First-principles data

[PET-MAD-S 1.6 (machine-learned potential)] SrHfS6, two-dimensional structure (remark: without LO-TO splitting): highest-frequency Γ mode without LO–TO splitting = 308 1/cm
[DFT-PBE] Ge2COS in Cc, +0.75% biaxial strain in the (001) plane: orientationally averaged effective hole mass (harmonic average) = 1.648 m0, strain energy per atom = 0.588 meV per atom, ⟨σ∥⟩ (tension positive) = 0.838 GPa
[DFT-PBEsol] PbAl2TiO6 in P4/mmm: E_form = -2.27 eV per atom
[DFT-PBEsol] SiCO4 in P4/nbm (remark: doubtful: it includes the strain energy of another functional's geometry): E_form = -1.12 eV per atom
[DFT-r2SCAN] NiAs-type MoN in P63/mmc: D(E) averaged from about 0.2 eV below to about 0.2 eV above EF = 0.810 states/eV per atom, mean carrier speed at the Fermi energy = 3.600 10⁵ m/s
[DFT-PBEsol] beta-Fe2PO5, +1.6% strain along the [001] axis, no transverse cell relaxation: D(E) averaged from about 0.4 eV below to about 0.4 eV above EF = 0.509 states/eV per atom, largest local spin magnetic moment μ_spin = 3.557 μB, strain energy per atom = 1.632 meV per atom, uniaxial stress (tension positive) = 3.122 GPa [lab value: unstrained Fe2PO5 (Pnma): ordered moment = 4.22 μB (for Fe, the larger of two iron sites, at 12.1 K)]
[rVV10] Mn2SbBr in P3m1 (remark: doubtful: differences from other cells or methods may come from unequal k-meshes, smearings or other settings): largest local spin magnetic moment μ_spin = 3.394 μB
[PET-OMat-S (machine-learned potential)] ordered PbZr0.5Ti0.5O3 in I4mm, -1.5% (001) biaxial strain: cell volume per atom = 14.5 Å³/atom
[PBE0] Cu2S in P43212, +1% uniaxial strain along [110]: computed band gap = 2.40 eV [lab value: unstrained Cu2S (chalcocite, P21/c): band gap = 1.2 eV (direct)]
[DFT-PBE] YF3 in Fm-3m: electron band mass = 0.90 m0
[SevenNet-0 (machine-learned potential)] AgBr in F-43m: longitudinal sound speed in the polycrystalline material = 2.692 km/s, speed of sound (shear waves, polycrystal) = 0.891 km/s, ΘD (elastic) = 95.58 K [lab value: AgBr (Fm-3m): longitudinal speed of sound = 2.9 km/s; AgBr (phase not stated): Debye temperature = 144 K (100 to 300 K, calorimetric, chosen to fit specific heat at 100-300 K)]
[rVV10] VBN2 in P-6m2 (remark: not the ground state; doubtful): cell volume per atom = 12.0 Å³/atom
[DFT-PBE] cubic Li3Bi (remark: without LO-TO splitting): highest-frequency Γ mode without LO–TO splitting = 317 1/cm
[DFT-r2SCAN] Ag3Bi2AsS6 in P-3m1 (remark: doubtful: it includes the strain energy of another functional's geometry): E_form = -0.22 eV per atom
[DFT-PBEsol] A-La2O3 (remark: without LO-TO splitting): highest-frequency Γ mode without LO–TO splitting = 439 1/cm [lab value: highest zone-centre phonon = 408 cm⁻¹ (single crystal, Raman spectroscopy)]
[PET-MAD-S 1.6 (machine-learned potential)] hcp Cu in P63/mmc: cell volume per atom = 11.5 Å³/atom [lab value: Cu (Fm-3m): volume = 11.60 Å³/atom (diffraction)]